{"formula": "W2Ni", "sg": "Fm-3m", "xc": "r²SCAN", "energy of formation [eV per atom]": 0.8}
{"formula": "InGa6As7", "sg": "R3m", "xc": "GGA-PBEsol", "lattice constant a [Å]": 4.046, "lattice constant c [Å]": 69.50, "density [g/cm³]": 5.347, "mean distance to the nearest neighbour [Å]": 2.460, "shortest distance from In to its first shell of neighbours [Å]": 2.558, "longest distance from In to its first shell of neighbours [Å]": 2.626}
{"formula": "Na2Si2O5", "sg": "P4/mmm", "xc": "r²SCAN", "remark": "doubtful: it includes the strain energy of another functional's geometry", "energy of formation [eV per atom]": -2.5, "observed": "Na2Si2O5 (SOL-A): formation enthalpy -590.36 kcal/mol (298 K)"}
{"formula": "AlHfGeN", "sg": "P-6m2", "case": "1.5 GPa", "xc": "rev-vdW-DF2", "lattice constant a [Å]": 3.265, "lattice constant c [Å]": 15.64, "density [g/cm³]": 6.720, "mean distance to the nearest neighbour [Å]": 2.424, "mean distance from the Hf site to its 3 nearest neighbours [Å]": 2.034}
{"formula": "Co3NiGe2Si2", "sg": "Pm", "xc": "GGA-PBEsol", "energy of formation [eV per atom]": -0.5}
{"formula": "PbSrTi2O6", "sg": "P4/mmm", "case": "at 10 GPa", "xc": "GGA-PBE", "remark": "doubtful", "mean electron mass [electron masses]": 0.61}
{"formula": "alpha-ZrSi", "sg": "Pnma", "xc": "r²SCAN", "density [g/cm³]": 5.609, "mean distance to the nearest neighbour [Å]": 2.601, "lattice constant a [Å]": 7.008, "lattice constant b [Å]": 3.794, "lattice constant c [Å]": 5.314, "mean distance from the Zr site to its 7 nearest neighbours [Å]": 2.789, "observed": "density 5.56 g/cm³ (B27 orthorhombic), a = 6.993, b = 3.784, c = 5.3 Å (powder, Debye-Scherrer XRD, on the paper's own axes)"}
{"formula": "LaScO3", "sg": "R-3c", "xc": "HSE", "computed smallest direct gap [eV]": 5.815, "observed": "LaScO3 (Pnma): band gap 6.0 eV (onset of optical conductivity)"}
{"formula": "RbGaF4", "sg": "I-4m2", "xc": "PET-MAD-S 1.6 (machine-learned potential)", "elastic constant C44 [GPa]": 13.60, "Poisson's ratio (Hill average)": 0.292, "longitudinal speed of sound in a polycrystal [km/s]": 3.293, "transverse speed of sound in a polycrystal [km/s]": 1.785, "elastic Debye temperature [K]": 228.9}
{"formula": "Ru2IrNi", "sg": "P-6m2", "xc": "GGA-PBEsol", "density [g/cm³]": 14.54, "mean distance to the nearest neighbour [Å]": 2.570, "lattice constant a [Å]": 2.675, "lattice constant c [Å]": 8.347, "mean distance from the Ir site to its 12 nearest neighbours [Å]": 2.662}
{"formula": "La2FeAlO6", "sg": "R-3", "case": "+1.5% biaxial strain in the (0001) plane", "xc": "HSE", "remark": "not the ground state", "net moment [μB per atom]": 0.5}
{"formula": "Pt3Cd4", "sg": "C2/m", "case": "(001) biaxial strain, ε = -0.5%", "xc": "GGA-PBE", "longest distance from Pt to its first shell of neighbours [Å]": 2.865, "strain normal to the (001) plane [%]": 0.525}
{"formula": "MgZnO2", "sg": "Pm", "case": "under +2.25% shear between [001] and [010]", "xc": "AM05", "remark": "doubtful", "hole mass (harmonic mean over directions) [m_e]": 0.788}
{"formula": "AgIn", "sg": "P3m1", "case": "under uniaxial strain of -0.8% in the [0001] direction", "xc": "SCAN", "mean Fermi velocity [10⁵ m/s]": 9.895, "energy relative to the unstrained cell [meV/atom]": 0.347, "uniaxial stress, positive in tension [GPa]": -0.537}
{"formula": "Cu2Se", "sg": "Pn-3m", "xc": "GW (G₀W₀@PBE)", "computed smallest direct gap [eV]": 2.263, "observed": "Cu2Se (α, Fm-3m): band gap 1.25 eV"}
{"formula": "Mn3Co2NiGe6", "sg": "Cmmm", "xc": "PET-OMat-S (machine-learned potential)", "energy of formation [eV per atom]": -0.2}
{"formula": "Sc4AlN5", "sg": "R-3m", "xc": "PET-MAD-S 1.6 (machine-learned potential)", "elastic constant C44 [GPa]": 159.5, "Poisson's ratio (Hill average)": 0.191, "longitudinal speed of sound in a polycrystal [km/s]": 9.965, "transverse speed of sound in a polycrystal [km/s]": 6.161, "elastic Debye temperature [K]": 919.5}
{"formula": "AlTaO4", "sg": "P-4m2", "xc": "r²SCAN", "remark": "doubtful: it includes the strain energy of another functional's geometry", "energy of formation [eV per atom]": -3.0}
{"formula": "GdAg3B", "sg": "Pm-3m", "xc": "MACE-MPA-0 (machine-learned potential)", "longitudinal speed of sound in a polycrystal [km/s]": 3.519, "transverse speed of sound in a polycrystal [km/s]": 1.645, "elastic Debye temperature [K]": 206.8}
{"formula": "MnRuAs", "sg": "P-62m", "case": "+3% biaxial strain in the (0001) plane", "xc": "GGA-PBE", "net moment [μB per atom]": 1.4, "observed": "unstrained MnRuAs (P-62m): net moment 1.32 μB/atom (from the saturation magnetisation)"}
{"formula": "ZnSnO3", "sg": "R3m", "case": "(0001) biaxial strain, ε = +1.2%", "xc": "PET-MAD-S 1.6+D3(BJ) (machine-learned potential)", "volume [Å³ per atom]": 12}
{"formula": "cubic RuO4", "xc": "r2SCAN+D3(BJ)", "volume [Å³ per atom]": 15}
{"formula": "4H-ZnS", "xc": "PW91", "hole mass (harmonic mean over directions) [m_e]": 0.399, "observed": "ZnS (phase not stated): hole mass 0.59 m_e"}
{"formula": "CsRbGe2Br6", "sg": "P4/mmm", "xc": "SevenNet-0 (machine-learned potential)", "remark": "without LO-TO splitting", "top optical phonon [cm⁻¹]": 140}